Calculations on GeSn2N4 (space group I-42d) (at 4 GPa) with r2SCAN+rVV10 yield a lowest optical phonon at the zone centre (negative if imaginary) of 93.06 cm⁻¹. Calculations on ZrNbW$_2$N$_4$ (space group Pmm2) with PET-OMat-S (machine-learned potential) yield a formation energy of -0.76 eV/atom. With PBEsol, we obtain for a 2D sheet of GeBiSbTe4 (remark: doubtful) an electron affinity of 4.93 eV. With PBE, we obtain for ordered Hf$_{0.25}$Zr$_{0.75}$O$_2$ (space group I$\bar{4}$2m) a volume of 11.4 Å³/atom. With PBEsol, we obtain for Pb$_2$ZrGeO$_6$ (space group Amm2) (-3.6% isotropic strain within the (100) plane) an energy relative to the unstrained cell of 16.70 meV/atom and a mean in-plane stress, positive in tension of -5.619 GPa. With LDA, we obtain for Ge$_9$Si$_2$C$_5$ (space group Pm) a density of states within about 0.4 eV of the Fermi level of 0.270 states/eV per atom. Experiment gives Cd (P63/mmc) a volume of 21.59 Å³/atom (diffraction). Calculations on hcp cadmium metal (space group P6$_3$/mmc) with revTPSS yield a volume of 21.0 Å³/atom. With r²SCAN, we obtain for LiY$_2$Pt (space group Fm$\bar{3}$m) a density of states within about 0.2 eV of the Fermi level of 0.704 states/eV per atom and a mean Fermi velocity of 3.467 10⁵ m/s. Calculations on rock salt sodium fluoride (space group Fm$\bar{3}$m) (+4.5% [001]/[110] shear strain) with PBE yield an energy relative to the unstrained cell of 2.194 meV/atom and a shear stress of 1.189 GPa. With PET-OMAD-S (machine-learned potential), we obtain for La$_2$NP (space group R$\bar{3}$m) (-0.5% isotropic strain within the (0001) plane) (remark: without LO-TO splitting) a highest zone-center phonon of 400 cm-1. With AM05, we obtain for a two-dimensional (2D) nanosheet of TiSn$_3$S$_7$Se an electron affinity of 5.90 eV. With r2SCAN+SOC, we obtain for B1 lutetium monotelluride a density of states within about 0.2 eV of the Fermi level of 0.488 states/eV per atom and a mean Fermi velocity of 8.773 10⁵ m/s. With SevenNet-0 (machine-learned potential), we obtain for K2TiTeO6 (space group Amm2) a lowest optical phonon at the zone centre (negative if imaginary) of 128.7 cm⁻¹. With PBEsol, we obtain for W$_2$NbSi$_6$ (space group C2/m) a density of states within about 0.2 eV of the Fermi level of 0.248 states/eV per atom. With PBEsol, we obtain for HfTi$_5$N$_6$ (space group P$\bar{6}$m2) a volume of 9.7 Å³/atom. With r2SCAN+rVV10, we obtain for SnPtS3Se (space group P3m1) (-2.4% biaxial strain in the (0001) plane) (remark: without LO-TO splitting) a highest zone-center phonon of 360 cm-1. With PBE, we obtain for ordered Ta$_{0.5}$Nb$_{0.5}$C (space group P3m1) (lattice parameters set to TaNbN$_2$ values) a density of states within about 0.2 eV of the Fermi level of 0.655 states/eV per atom and a mean Fermi velocity of 3.922 10⁵ m/s. Calculations on BiInO$_2$Se (space group I4mm) with SevenNet-0 (machine-learned potential) yield a lowest optical phonon at the zone centre (negative if imaginary) of -54.11 cm⁻¹. With PBE, we obtain for TiSiC$_2$ (space group P6$_3$mc) (+0.8% isotropic strain within the (11$\bar{2}$0) plane) a lattice constant a of 3.208 Å, a lattice constant c of 10.81 Å, a density of 3.468 g/cm³, a mean distance to the nearest neighbour of 1.947 Å, a shortest distance from Si to its first shell of neighbours of 1.924 Å and a longest distance from Si to its first shell of neighbours of 1.943 Å. Experimentally, unstrained NaYbS2 (R-3m) has a band gap of 2.7 eV (optical absorption). With HSEsol, we obtain for NaYbS$_2$ (space group R$\bar{3}$m) (lattice parameters set to NaYbSe$_2$ values) (remark: 4f levels left out) a calculated band gap of 3.56 eV. Calculations on Hf4CN3 (space group Pm-3m) (-0.5% biaxial strain in the (001) plane) with LDA yield a density of states within about 0.2 eV of the Fermi level of 0.269 states/eV per atom. With PBE, we obtain for ordered K$_{0.5}$Li$_{0.5}$HTe (space group Pm) (-1.6% uniaxial deformation along [001]) a hole mass (harmonic mean over directions) of 0.788 m_e, an energy relative to the unstrained cell of 0.418 meV/atom and a uniaxial stress, positive in tension of -0.257 GPa. With PBEsol+D3(BJ), we obtain for ordered ZnIn$_{0.5}$Al$_{1.5}$O$_4$ (space group Cm) a calculated smallest direct gap of 2.016 eV. Measurements on KO4I (I41/a) find a refractive index of 1.6205 (tetragonal, at 589 nm). Calculations on scheelite-type KO$_4$I with PBE yield a lowest optical phonon at the zone centre (negative if imaginary) of 60.53 cm⁻¹, a mean electronic relative permittivity of 2.664, a long-wavelength refractive index (mean over directions) of 1.632 and a birefringence (extraordinary less ordinary index) of 0.035. With PBE, we obtain for BaCdF$_4$ (space group P4/mmm) a static dielectric constant of 11.7. Measurements on unstrained ZnSiO3 (ilmenite, R-3) find a density of 5.253 g/cm³ (X-ray density, powder X-ray diffraction). Calculations on ZnSiO$_3$ (zinc metasilicate) (space group R32) (-1% isotropic strain within the (0001) plane) with PBE yield a lattice constant a of 4.921 Å, a lattice constant c of 12.96 Å, a density of 5.186 g/cm³, a mean distance to the nearest neighbour of 1.846 Å, a shortest distance from Si to its first shell of neighbours of 1.795 Å and a longest distance from Si to its first shell of neighbours of 1.857 Å. Calculations on SI$_2$ (sulfur diiodide) (space group P4$_2$/mnm) with MACE-MPA-0+D3(BJ) (machine-learned potential) yield an elastic constant C11 of 0.11 GPa, an elastic constant C12 of 14.08 GPa, an elastic constant C13 of 0.73 GPa, an elastic constant C33 of 55.84 GPa and an elastic constant C44 of 1.51 GPa. With PET-OMat-S (machine-learned potential), we obtain for a two-dimensional (2D) nanosheet of PtSe$_2$ (platinum diselenide) a mean in-plane Young's modulus of the sheet of 54.73 N/m. Calculations on MgCdHgSe$_3$ (space group P3m1) (-0.8% isotropic strain within the (11$\bar{2}$0) plane) with r²SCAN yield a lattice constant a of 4.296 Å, a lattice constant c of 10.43 Å, a density of 5.676 g/cm³, a mean distance to the nearest neighbour of 2.611 Å, a shortest distance from Cd to its first shell of neighbours of 2.644 Å and a longest distance from Cd to its first shell of neighbours of 2.648 Å. With r2SCAN+rVV10, we obtain for GeSb$_2$Se$_4$ (space group R3m) a calculated smallest direct gap of 0.284 eV. Calculations on BiSbSeTe$_2$ (space group P2$_1$/m) (+2.4% biaxial (010) strain at constant perpendicular cell length) with SevenNet-0+D3(BJ) (machine-learned potential) yield a lowest optical phonon at the zone centre (negative if imaginary) of 29.99 cm⁻¹. With LAK, we obtain for La2TiMoN4 (space group P-6m2) a formation energy of -1.04 eV/atom.